Simulation summary

formula  symmetry  case  expt.  method  remark  result
Hf2Pt2S3Se5  -  freestanding sheet  -  HSE06  -  calculated largest spacing between adjacent energy levels near the Fermi level 1.346 eV; calculated HOMO-LUMO energy gap ΔE_HL 1.346 eV
monoclinic BaZnBiSb  C2/m, No. 12  -  -  PBEsol  -  density of states within about 0.4 eV of the Fermi energy 0.236 states/eV per atom
TaGeTe4  -  Si_Ge in a sheet, 1-in-6 replacement  -  HSE06  doubtful: the cells may differ in a second way, such as a distortion that only some of them made, so their differences needn't come from the stated change  density of states within about 0.4 eV of the Fermi energy 0.190 states/eV per atom
tetragonal Zr4InGe  P4/mcc, No. 124  neutral In_Zr, pure-element reservoirs, 24-atom supercell  -  r²SCAN+D3(BJ)  -  E_form 0.92 eV
cubic lanthanum zirconate (La2Zr2O7)  Fd-3m, No. 227  Eu_La, 1-in-8 replacement  -  DD-r²SCANH  -  calculated HOMO-LUMO energy gap ΔE_HL 4.138 eV; total spin magnetic moment of the cell 6 Bohr magnetons; highest spin moment of any atom 5.982 Bohr magnetons
beta-tungsten  -  Zr_W (12-fold site), 1-in-32 replacement  -  GAM  -  density of states within about 0.4 eV of the Fermi energy 0.468 states/eV per atom
KCNS  Pbcm  (010) surface, 6.6 Å film  -  PBEsol  -  ⟨d_NN⟩ 1.685 Å; z_max − z_min of the slab's atomic positions 5.536 Å; shortest interatomic distance d_min 1.185 Å
(100)-oriented tetragonal YPt3As surface  I4mm, No. 107  slab thickness = 6.0 Å  -  PBEsol  -  E_surf 1.66 J m-2
(110)-oriented tetragonal Sc5Pd4Au surface  P4/mmm, No. 123  slab thickness = 9.2 Å  -  HSE12  -  calculated bandgap 0.00 eV
cubic Ra2CaWO6  Fm-3m, No. 225  -  -  HSE06  -  calculated bandgap 4.23 eV
tetragonal GaAlSb2  P-4m2, No. 115  -  -  r²SCAN+D3(BJ)-ATM+SOC  -  calculated largest spacing between adjacent energy levels near the Fermi level 0.772 eV; calculated HOMO-LUMO energy gap ΔE_HL 0.772 eV
rhombohedral Y8BiTe4Se3  R-3m, No. 166  Br_Se, 1-in-6 replacement  -  r²SCAN  -  density of states within about 0.4 eV of the Fermi energy 0.449 states/eV per atom
tetragonal Y2Pt3AlGe4  P-4m2, No. 115  In_Ge (site 3 of 3), 1-in-16 replacement  -  AM05  doubtful: it includes the strain energy of another functional's geometry  ΔE_sub 1.17 eV
Ni8Sb  I4/mmm  (100) surface, 11.3 Å film  -  GAM  doubtful: it includes the strain energy of another functional's geometry  E_surf 2.26 J m-2
tetragonal Sc4NiIn3  P4/mmm, No. 123  neutral V_Sc (13-fold site), pure-element reservoirs, 32-atom supercell  -  r²SCAN+rVV10  doubtful: it includes the strain energy of another functional's geometry  E_form 2.27 eV
monoclinic AsP  P2/m, No. 10  freestanding sheet, layer number N = 1  bulk P0.5As0.5 (alloy, Cmce): band gap 0.26 eV (absorption edge from polarised infrared reflection)  HSE06+D3(BJ)  -  calculated bandgap 2.49 eV
hexagonal TiBiSe2  P-6m2, No. 187  -  -  r²SCAN  -  volume per atom 24.6 Å^3/atom
AuAsO4  I-4  neutral As vacancy, 48-atom cell  -  TASK  -  total spin magnetic moment of the cell 4.999 Bohr magnetons; highest spin moment of any atom 0.960 Bohr magnetons
beta-PbO2  P42/mnm  (110) surface, 10.6 Å film  -  HSE06  -  CBM depth below vacuum 7.37 eV
rhombohedral Zn3Ga3Al  R-3, No. 148  neutral Zn_Ga, 28 atoms per supercell  -  HSE06  -  density of states within about 0.4 eV of the Fermi energy 0.246 states/eV per atom
(101)-oriented tetragonal PdAuAl4 surface  P4/mmm, No. 123  slab thickness = 6.9 Å  -  r²SCAN+D3(BJ)-ATM+SOC  doubtful: it includes the strain energy of another functional's geometry  E_surf 1.41 J m-2
(001)-oriented face-centered cubic thulium surface  -  slab thickness = 7.5 Å  Tm (P63/mmc): work function 3.1 eV (polycrystal)  r²SCAN  doubtful  E_vac − E_F 2.50 eV
cubic Al2Ge2O7  Fd-3m, No. 227  -  -  TM  doubtful  hole effective mass m_h* harmonically averaged over directions 0.904 m0
La3Ga2Ge4  C2/m  -  -  HSE06  -  calculated bandgap 0.00 eV